Calculated properties

TaNbSb2 [Imm2], (010) surface, 9.3 Å film | PET-OMat-S (machine-learned potential) | surface energy γ: 1.6 J/m²
potassium indium sulfide KInS2 [I-42d], (110) slab, 7.6 Å thick film | PBE (remark: doubtful: it includes the strain energy of another functional's geometry) | surface energy γ: 0.3 J/m²
SnGe4Te5 (010) surface [Cm], 6.3 Å thick film | PBE (remark: doubtful: it includes the strain energy of another functional's geometry) | surface energy γ: 0.3 J/m²
chalcopyrite AgInS2, substitutional Zn on the Ag site, on 1 of 8 sublattice sites | r2SCAN | substitution energy E_sub: -0.1 eV
HfZrVSe6, sheet | LDA | calculated E_gap: 0.0 eV
L12 VPt3 (111) surface, 9.0 Å thick film | LDA (VWN) | net magnetization: 0.2 μB/atom
VNbO4 [P-421m] | PBEsol | ΔEf: -2.6 eV/atom
ZrTiSe4 [P2/m], sheet, 2 layers | r2SCAN+SOC | work function: 5.5 eV
PdAu3 intermetallic [I4/mmm], (100) slab, 6.1 Å thick film | PBEsol | work function: 5.3 eV
ThNi2B2C [I4/mmm], substitutional Cu on the Ni site, on 1 of 10 sublattice sites | PBEsol | DOS near EF (about ±0.4 eV): 0.497 states/eV per atom
tungsten molybdenum oxide WMoO6 [Pmc21], 2D slab, thickness of 2 layers | LAK (remark: doubtful) | valence band maximum below the vacuum level: 9.1 eV
strontium calcium titanium oxide SrCaTi2O6 [I-42m], neutral Ti on the Ca site, simulation box of 40 atoms | PBE (remark: doubtful) | total spin magnetic moment of the cell: 0.346 μB | maximum site-projected spin moment: 0.623 μB
Sn (001) surface [Cmce], 12.9 Å thick film | r2SCAN | work function: 4.1 eV; vs experimental value: Sn (phase not stated): work function = 4.42 eV (relatively uncertain value, contact potential difference)
Pb2Sn2S3Se3 [C2/m] | PBE+D3(BJ) | DOS near EF (about ±0.2 eV): 0.452 states/eV per atom
SnSi2Ge [P3m1] | optB88-vdW | alloy formation enthalpy from the P3m1 parent compounds SnSi3 and SnGe3: 27.18 meV atom⁻¹
BaCaZrHfO6 [F-43m] | HSE06@PBE | calculated E_gap: 5.3 eV
Mg [Cmcm] | r2SCAN | DOS near EF (about ±0.4 eV): 0.374 states/eV per atom
fluorite-type SrCl2 [Fm-3m], Ca substituting for Sr, 1 in 16 | r2SCAN+rVV10 | calculated maximum bandgap in the neighbourhood of the Fermi energy: 5.766 eV | calculated HOMO-LUMO energy gap ΔEHL: 5.766 eV; vs experimental value: undoped SrCl2 (Fm-3m): band gap = 7.5 eV (Cl K and L2)
Pd2SiGe [Pmc21] | PET-OMAD-S (machine-learned potential) | ΔEf: -0.6 eV/atom
hcp Cu (0001) surface, 12.5 Å thick film | SCAN (remark: doubtful: it includes the strain energy of another functional's geometry) | surface energy γ: 1.6 J/m²; vs experimental value: Cu (Fm-3m): mean surface energy = 1.67 J/m² (near melting point)
SnSiO4 [I-4] | HSE06 | calculated E_gap: 5.0 eV
NiGa2S4, neutral Ni vacancy in a sheet, 28-atom cell | r2SCAN | total spin magnetic moment of the cell: 4 μB | maximum site-projected spin moment: 1.105 μB
CuRu3 intermetallic [Pm-3m] | r2SCAN | net magnetization: 0.8 μB/atom
GeSiN2O (100) surface [P21], 9.6 Å thick film | r2SCAN+rVV10 (remark: doubtful: it includes the strain energy of another functional's geometry) | surface energy γ: 1.9 J/m²
GaAl2PAs2 [Imm2] | GLLB-SC | calculated E_gap: 2.4 eV
cobalt sulfide Co3S4 [I41/amd], neutral native Co interstitial, simulation box of 28 atoms | PBEsol | DOS near EF (about ±0.4 eV): 0.570 states/eV per atom
Ge2Sn [P3m1], substitutional In on the Sn site (site 2 of 2), on 1 of 8 sublattice sites | revTPSS | DOS near EF (about ±0.4 eV): 0.138 states/eV per atom
Ag7In3 intermetallic [P3m1] | PBE+D3(BJ) | DOS near EF (about ±0.4 eV): 0.324 states/eV per atom
aluminum indium gallium antimonide Al2InGa3Sb6 [P31m], (10-10) slab, 6.6 Å thick film | PBEsol | valence band maximum below the vacuum level: 5.0 eV
titanium chromium aluminum carbide TiCrAlC [P-3m1], (10-10) slab, 7.7 Å thick film | PBEsol (remark: doubtful) | DOS near EF (about ±0.2 eV): 1.030 states/eV per atom
GeSi3O8 [C2], neutral Si vacancy (site 2 of 2), supercell size: 24 atoms, reference: pure elements | r2SCAN | formation energy E_f: 16.6 eV
MgZn4Te5 [R3m] | r2SCAN | lattice parameter a: 4.365 angstrom | unit-cell parameter c: 53.74 angstrom | ρ: 5.190 g/cc | mean nearest-neighbor separation: 2.659 angstrom | separation of the closest pair of atoms: 2.645 angstrom